First-principles data

PBE run on zinc-blende AlP (F-43m) finished: volume = 20.9 Å³ per atom
HSE06@PBE run on ZrSnS4, sheet, +1.5% uniaxial strain in its plane, at right angles to a shortest lattice vector finished: calculated band gap = 1.07 eV
SevenNet-0 (machine-learned potential) run on Cu2SnGeO6 (R3) finished: volume = 11.2 Å³ per atom
GW (G₀W₀@PBE) run on ScInGa2O6 (P3m1), +1% biaxial strain in the (0001) plane finished: calculated band gap = 3.19 eV
PBEsol run on TlCrTe2 (P4/mmm) (remark: doubtful) finished: formation energy = 0.31 eV per atom
r²SCAN run on A15 Ti3Pt finished: density of states within about 0.2 eV of the Fermi level = 1.167 states/eV per atom
PBEsol run on fcc Al finished: elastic constant C44 = 38.55 GPa, Poisson's ratio (Hill average) = 0.317, longitudinal speed of sound in a polycrystal = 6.819 km/s, transverse speed of sound in a polycrystal = 3.527 km/s, elastic Debye temperature = 464.8 K; vs observed: C44 28.5 GPa (cubic, single crystal, 298 K), Poisson's ratio 0.34 (face-centered cubic), longitudinal speed of sound 6.4 km/s (isotropic material), transverse speed of sound 3040 m/s (298 K, rolled), Debye temperature 428 K (referred to 0 K)
PBE+D3(BJ) run on MgZn4O5 (R3m) finished: formation energy = -1.67 eV per atom
PBE run on NaMn2InTe4 (I-42m), [110] axis strained uniaxially by +4.5% finished: volume = 35.0 Å³ per atom
PBEsol run on Hg2Zn5S6Te (R3m), +1% biaxial strain in the (0001) plane finished: volume = 22.3 Å³ per atom
r²SCAN run on Sn6MgZnO8, sheet (remark: doubtful) finished: electron affinity = 2.05 eV
HSE06 run on Cd3SeTe2 (P3m1) finished: calculated smallest direct gap = 1.059 eV
PBEsol run on Pb2GeSiO8 (P3), lattice parameters set to Sn2GeSiO8 values finished: calculated smallest direct gap = 1.396 eV
PBE run on CoSe (P63/mmc), [0001] axis strained uniaxially by -2.4% (remark: doubtful) finished: mean Fermi velocity = 3.353 10⁵ m/s
PBE run on LiBiO3 (R3c) finished: volume = 12.1 Å³ per atom
PBEsol run on Ba2HfZrO6 (P4/mmm), at 4.5 GPa finished: lowest optical phonon at the zone centre (negative if imaginary) = 87.20 cm⁻¹, mean electronic relative permittivity = 4.835, long-wavelength refractive index (mean over directions) = 2.199, birefringence (extraordinary less ordinary index) = -0.001
PBE run on ZrTi4N5 (Immm), under biaxial strain of +2% in the (001) plane finished: volume = 10.4 Å³ per atom
r²SCAN run on BaPbZr2O6 (Pmm2) finished: electron effective mass = 0.68 electron masses
LDA run on Sn4S4Se3Te (P3m1), -1% uniaxial strain along [11-20] finished: density of states within about 0.4 eV of the Fermi level = 0.172 states/eV per atom
PBE run on Ir2Cu3Al3 (P-6m2), at 6 GPa finished: volume = 14.3 Å³ per atom
LDA run on InAlPSb (R3m), under biaxial strain of +1% in the (0001) plane finished: volume = 26.9 Å³ per atom
SevenNet-l3i5 (machine-learned potential) run on Zn3Al2O6 (R3m) finished: formation energy = -2.09 eV per atom
mBJ run on Ga2InN3 (R3), [0001] axis strained uniaxially by -0.8% finished: hole mass (harmonic mean over directions) = 0.544 m_e
PET-OMat-S (machine-learned potential) run on Mg3Sb2 (P-3m1) finished: elastic constant C44 = 13.94 GPa, Poisson's ratio (Hill average) = 0.346, longitudinal speed of sound in a polycrystal = 3.939 km/s, transverse speed of sound in a polycrystal = 1.913 km/s, elastic Debye temperature = 214.5 K; vs observed: longitudinal speed of sound 3.79 km/s, transverse speed of sound 1.984 km/s (polycrystal, resonant ultrasound spectroscopy), Debye temperature 241 K (single crystal, calorimetric, T^3 term of low-temperature heat capacity)
PBE0 run on WMoSe4, sheet finished: calculated band gap = 2.68 eV
BLYP run on ThPb (Pm-3m) finished: density of states within about 0.2 eV of the Fermi level = 1.942 states/eV per atom, energy relative to the I41/amd structure = 74.05 meV/atom
r²SCAN run on NaAgCl2 (P4/mmm) finished: calculated smallest direct gap = 3.987 eV
SevenNet-l3i5 (machine-learned potential) run on Co3Cu3Sn2 (Amm2) finished: formation energy = 0.04 eV per atom
MACE-MPA-0 (machine-learned potential) run on SrIn2As2 (P63/mmc), [11-20] axis strained uniaxially by -3.6% finished: lowest optical phonon at the zone centre (negative if imaginary) = 30.93 cm⁻¹
LDA run on CuPt-ordered InGaAs2 (R3m) finished: elastic constant C44 = 30.75 GPa
PBEsol run on Li2ZrMoO6 (R3) finished: formation energy = -2.49 eV per atom
r²SCAN run on GeSiO4 (P2), [001] axis strained uniaxially by -1% finished: volume = 13.0 Å³ per atom